Simulation summary

| Compound | Symmetry | Case | experimental value | Theory | Cell volume per atom [A^3/atom] |
|---|---|---|---|---|---|
| CaCo2Ge2 | I4/mmm | - | - | MACE-MPA-0 (machine-learned potential) | 16.3 |
| AlBP2 | P-6m2 | - | - | PET-MAD-S 1.6+D3(BJ) (machine-learned potential) | 20.5 |
| Sr2NbTiO6 | P4/mmm | - | - | DFT-PBEsol | 12.4 |
| CoAl7 | P2/m | under biaxial strain of +1.5% in the (001) plane | - | EAM (force field) | 16.3 |
| ordered In0.4Ga0.6As | R3m | under biaxial strain of +2% in the (0001) plane | - | PW91 | 27.3 |
| Ga2AlN3 | P3m1 | +2% biaxial strain in the (0001) plane | - | DFT-PBE | 11.8 |
| WMoGeSi3 | P4mm | under biaxial strain of +3.6% in the (001) plane | - | DFT-PBE | 14.9 |
| Cs2AgYCl6 | Fm-3m | - | - | DFT-PBEsol | 29.5 |
| TeMoO6 | P4/mmm | - | - | DFT-PBEsol | 13.6 |
| TaMo3S4Se4 | P3m1 | - | - | rev-vdW-DF2 | 19.5 |
| disodium molybdate (Na2MoO4) | Fd-3m | - | volume = 13.50 Å³/atom (298 K, diffraction) | DFT-PBEsol | 13.4 |
| Ti2CN | P4/mmm | under biaxial strain of +3% in the (001) plane | - | MACE-MPA-0 (machine-learned potential) | 10.3 |
| caesium silver antimony iodide (Cs2AgSbI6) | P4/mmm | - | - | DFT-r2SCAN | 44.1 |
| HgZn3S2Se2 | Cm | -1.5% strain applied along the [100] axis | - | Stillinger-Weber (force field) | 22.4 |
| MgSnGe2Sb4 | Cm | +1.5% uniaxial strain along [010] | - | DFT (LDA) | 25.3 |
| La2O2Te | I4/mmm | - | volume = 22.26 Å³/atom (diffraction) | DFT-PBEsol | 21.6 |
| Si3C | R3m | under 20 GPa | - | DFT-PBEsol | 11.9 |
| ordered Zr0.25Ti0.75O2 | P2/m | under biaxial strain of +3% in the (100) plane | - | GFN1-xTB (tight binding) | 10.2 |
| Ag2CuAl2 | R3m | - | - | PET-OMat-S (machine-learned potential) | 16.0 |
| TiRuO3 | R3c | - | - | DFT-r2SCAN | 10.3 |
| InSnTe2 | P4/mmm | under biaxial strain of +0.5% in the (001) plane | - | DFT (LDA) | 29.8 |
| ordered W0.25Mo0.75Se2 | Imm2 | - | - | rev-vdW-DF2 | 20.5 |
| PtPdSi2 | Pmn21 | -1.2% strain applied along the [100] axis | - | revPBE | 15.4 |
| zinc metasilicate (ZnSiO3) | C2/m | -0.75% strain applied along the [010] axis | unstrained ZnSiO3 (C2/c): volume = 11.05 Å³/atom (diffraction) | PW91 | 9.8 |